Au1 Hg1 (P6₃/mmc)
functional: PBE+D3(BJ)
density of states within about 0.2 eV of the Fermi level: 0.240 states/eV per atom
mean Fermi velocity: 11.57 10⁵ m/s

Sb (elemental antimony) (Pm3̄m), under an applied pressure of 6 GPa
functional: r2SCAN
volume: 27.1 Å³/atom
measured: Sb (Pm-3m) at ambient pressure: volume = 31.55 Å³/atom (diffraction)

B2 N1 P1 (R3m), ε_biax = +0.75% in the (0001) plane
functional: GFN1-xTB (tight binding)
energy relative to the unstrained cell: 1.427 meV/atom
mean in-plane stress, positive in tension: 3.363 GPa

Au2 Nd1 Si2 (I4/mmm)
functional: rSCAN
remark: not the ground state
formation energy: -0.65 eV/atom

MoPt (P-6m2), -3% biaxial strain in the (0001) plane
functional: PET-OMat-S (machine-learned potential)
volume: 15.0 Å³/atom

Be2 Hg1 S2 Se1 (Imm2)
functional: HSE06@PBE
calculated smallest direct gap: 2.112 eV

Co1 Cu1 Pt2 (I4̄m2)
functional: EAM (force field)
lowest optical phonon at the zone centre (negative if imaginary): 126.6 cm⁻¹

Cd1 Pb1 Se2 (R3̄m), ε_biax = +1.5% in the (0001) plane
functional: PBEsol
remark: doubtful: the gap is so narrow that the bands may be inverted
hole mass (harmonic mean over directions): 0.264 m_e